The (1 0 0) face of CsAgF₃ (cesium silver fluoride) (space group No. 140) (9.5 Å film) was studied in WC, where its E_vac − EF equals 6.34 eV.

The neutral Al self-interstitial (Alᵢ) in Al₄Se₃S (space group No. 156) (32-atom cell) was studied in LDA (remark: doubtful), where its net spin magnetization integrated over the cell equals 0.261 Bohr magnetons and its maximum spin magnetic moment on a single atom equals 0.013 Bohr magnetons.

Within PET-OMat-S (machine-learned potential), Ta₅NbB₄ (tantalum niobium boride) (space group No. 83) is found to have a shear sound speed (polycrystalline) of 3.494 km/s and a Debye temperature ΘD from the average sound velocity of 493.5 K.

The (112̄0) face of CoNi₂Si₆ (cobalt nickel silicide) (space group No. 164) (3.8 Å film) was studied in PBEsol, where its N(E) within ~0.2 eV of EF equals 0.426 states/eV per atom.

Within rSCAN, Al₂Se₃ (aluminum selenide) (space group No. 9) is found to have a theoretical max. energy gap near EF of 2.462 eV and a theoretical E_LUMO − E_HOMO of 2.462 eV. As measured, it has a band gap of 3.1 eV (α, monoclinic).

Within PET-OMAD-S+D3(BJ) (machine-learned potential), the (0 0 1) face of Sc₂GaN₃ (scandium gallium nitride) (space group No. 139) (13.2 Å film) is found to have a surface energy γ of 1.73 J m-2.

The (1 0 0) face of In₃AsSb₂ (space group No. 119) (6.8 Å film) was studied in LAK (remark: doubtful: it includes the strain energy of another functional's geometry), where its surface energy γ equals 0.48 J m-2.

A neutral Al vacancy (site 2 of 4) in Al4As3Sb (space group Cm) (under +1.2% of biaxial strain in the (10-10) plane (on the ordered crystal's own axes), 32-atom cell, from the pure elements) was studied in PBE (remark: doubtful: it includes the strain energy of another functional's geometry), where its defect formation enthalpy ΔHf equals 3.32 eV.

Within PET-OMat-S (machine-learned potential), a neutral Al-on-As antisite defect (Al(As)) in AlBNAs (space group No. 8) (under -1.5% of biaxial strain in the (10-10) plane (on the ordered crystal's own axes), 36-atom cell, from the pure elements) is found to have a defect formation enthalpy ΔHf of 2.60 eV.

A neutral In vacancy in AlIn2GaO6 (space group P-6m2) (40-atom cell) was studied in PBE, where its average outward breathing displacement of the defect's nearest neighbours equals 0.172 angstrom and its maximum atomic displacement in the host lattice equals 0.182 angstrom.

Within MACE-MPA-0 (machine-learned potential), the (0 1 0) face of baddeleyite-type HfO₂ (7.8 Å film) is found to have a surface energy γ of 2.41 J m-2.

Within SevenNet-0+D3(BJ) (machine-learned potential), the (100) surface of Rb3PtO2 (space group P42/mnm) (9.7 Å film) is found to have a surface energy γ of 0.44 J m-2.

A (101) film of AgIn2 (about 9 Å thick, with Au for the outermost In) was studied in PBE, where its theoretical Eg equals 0.00 eV.

Within r²SCAN, FeTaO₄ (iron tantalum oxide) (space group No. 14) (remark: not the ground state) is found to have a unit-cell parameter a of 5.585 angstrom, a unit cell dimension b of 4.702 angstrom, a c of 5.607 angstrom, a crystallographic density Dx of 7.429 g/cm³, an avg. NN distance rNN of 1.980 angstrom and a conventional-cell β of 114.0 deg.

Within BLYP, substitutional P on the S site (P(S)) (next to 3 Sn) in ZrSn₃S₈ (zirconium tin sulfide) (space group No. 166) (1 in 16) is found to have a theoretical max. energy gap near EF of 0.394 eV and a theoretical E_LUMO − E_HOMO of 0.048 eV.

Within PBEsol, AlH₃ (aluminum hydride) (space group No. 58) is found to have an E_f of -0.01 eV per atom. When it is measured, the formation enthalpy is -7.1 kJ/mol (powder, DSC).

The (0 1 0) face of Mg₃Zn₂O₅ (magnesium zinc oxide) (space group No. 71) (8.6 Å film) was studied in HSE06, where its theoretical smallest direct gap equals 3.919 eV.

A neutral vacancy on the Ta sublattice (V(Ta)) (site 2 of 2) in Ta₃Nb₂C₅ (tantalum niobium carbide) (space group No. 166) (40-atom cell) was studied in r²SCAN, where its N(E) within ~0.4 eV of EF equals 0.298 states/eV per atom.

Ni4HfZrSi4 (space group Cmmm) was studied in PBEsol, where its cell volume per atom equals 13.3 Å³ per atom.

The (1 1 0) face of HfTiSi₂ (hafnium titanium silicide) (space group No. 11) (12.0 Å film) was studied in PW91, where its N(E) within ~0.2 eV of EF equals 0.637 states/eV per atom.

Within LAK, Nb₂Ta₄TiHfC₈ (space group No. 2) is found to have a N(E) within ~0.4 eV of EF of 0.295 states/eV per atom.

Within HSE06@PBE, a (11-20) film of MgZnSe₂ (magnesium zinc selenide) (about 10 Å thick) is found to have an electron affinity (EA) of 3.34 eV.

Within LDA, the (112̄0) face of SnGe₂SeTe₂ (space group No. 156) (6.2 Å film) is found to have a surface energy γ of 0.53 J m-2.

WRuO₄ (tungsten ruthenium oxide) (space group No. 65) was studied in PBEsol, where its N(E) within ~0.4 eV of EF equals 0.465 states/eV per atom, its isotropic shear modulus μ (Hill approximation) equals 113.2 GPa, its Hill-averaged Young's modulus equals 299.2 GPa and its νH equals 0.322.

The (0 1 0) face of TiSi (titanium silicide) (space group No. 65) (16.8 Å film) was studied in PBEsol, where its N(E) within ~0.2 eV of EF equals 0.664 states/eV per atom.

Within rev-vdW-DF2, a sheet of orthorhombic GeS (space group No. 62) (4 layers) is found to have an avg. NN distance rNN of 2.443 angstrom, a height difference Δz between the highest and lowest atoms of 18.40 angstrom and a mean layer spacing of 5.259 angstrom.

Within PBE+D3(BJ), a neutral Se-on-S antisite (site 2 of 3) in TiMoS3Se (space group P3m1) (24-atom cell) (remark: doubtful) is found to have a N(E) within ~0.4 eV of EF of 0.324 states/eV per atom.

A neutral vacancy on the N sublattice (V(N)) (site 5 of 8) in Si₅GeN₈ (space group No. 6) (28-atom cell) was studied in LDA, where its theoretical max. energy gap near EF equals 1.172 eV and its theoretical E_LUMO − E_HOMO equals 0.000 eV.

Sr₂HfSnO₆ (strontium hafnium tin oxide) (space group No. 87) was studied in HSE06, where its theoretical Eg equals 5.55 eV.

Within PBE, the (1 0 0) face of CoNiAl₂ intermetallic (space group No. 139) (10.1 Å film) is found to have an avg. NN distance rNN of 2.445 angstrom, a slab thickness between the outermost nuclei of 8.379 angstrom and a separation of the closest pair of atoms of 2.393 angstrom.

Within r²SCAN, hP12-WB₂ is found to have a N(E) within ~0.4 eV of EF of 0.267 states/eV per atom.

A neutral Na interstitial in NaNO2 (space group Imm2) (32-atom cell) was studied in SCAN, where its net spin magnetization integrated over the cell equals 1 Bohr magnetons and its maximum spin magnetic moment on a single atom equals 0.227 Bohr magnetons.